Simulation summary

formula  symmetry  system  experimental value  functional  remark  result
ordered Ga0.75Al0.25As  Amm2, No. 38  germanium substitutional on aluminum, 1 in 4  -  PBE  doubtful  ΔE_sub 1.5 eV
wurtzite ZnS  P63mc  (10-10) surface, 6.6 Å film  bulk ZnS (2H, P63mc): band gap 3.91 eV (2 K, gap at Gamma)  HSE06@PBE  -  computed smallest valence-to-conduction band gap at the same k-point 3.579 eV
ordered In0.5Ga0.5N  R-3m, No. 166  -  -  PBE  -  cell volume per atom 11 Å^3/atom
Ga5AlP3As3  P1  neutral Al-on-P antisite (site 3 of 3), 36-atom cell, from the pure elements  -  r2SCAN+rVV10  doubtful: it includes the strain energy of another functional's geometry  formation energy 3.2 eV
KH2N  P4_2/ncm, No. 138  -  KH2N (P21/m): volume 13.86 Å³/atom (diffraction)  PET-OMat-S+D3(BJ) (machine-learned potential)  -  cell volume per atom 12 Å^3/atom
HfSSe  P3m1, No. 156  2D sheet, 2 layers  -  PBE+D3(BJ)  -  electron affinity χ 5.1 eV
Cu2Co (001)  I4/mmm, No. 139  16.8 Å film  -  PBE  -  electron work function 4.6 eV
Al3In3N4As2  P3m1, No. 156  neutral vacancy on the nitrogen sublattice (site 3 of 4), 36-atom cell  -  r²SCAN  -  mean radial shift ⟨Δr⟩ of the defect's first neighbours (negative if inward) -0.052 Å; maximum host-atom displacement 0.155 Å
ordered GaAs0.875Sb0.125  Cm, No. 8  zinc substitutional on gallium (site 4 of 8), 1 in 24  -  PBEsol  -  ΔE_sub 0.5 eV
InScY2F12  I-42m, No. 121  -  -  r²SCAN  -  me* 0.92 m_e
SrLaCuBO5  P4bm  -  -  SevenNet-l3i5 (machine-learned potential)  -  formation energy from the elements -2.5 eV atom⁻¹
ordered HfSe0.5Te1.5  P3m1, No. 156  bismuth substitutional on tellurium (site 3 of 3), 1 in 12  -  r2SCAN+rVV10  -  density of electronic states g(E) within roughly 0.4 eV on either side of the Fermi level 0.363 states/eV per atom
Hg2Cd4SSe5  P3m1, No. 156  bismuth substitutional on selenium (site 2 of 5), 1 in 15  -  PET-OMat-S (machine-learned potential)  -  ΔE_sub 2.4 eV
ordered In0.5Ga0.5Se  R3m, No. 160  2D sheet, 1 layer  -  revTPSS  doubtful  electron affinity χ 4.2 eV
Pb2Cs2I3ClBr2  Fmmm, No. 69  -  -  PBEsol  -  cell volume per atom 44 Å^3/atom
1T-HfS2  -  nitrogen substitutional on sulfur, under +1.6% of biaxial strain in the (0001) plane, 1 in 18  undoped HfS2 (P-3m1): band gap 1.96 eV  r2SCAN+rVV10  -  computed largest gap near EF 1.388 eV; computed highest occupied to lowest unoccupied eigenvalue gap 0.000 eV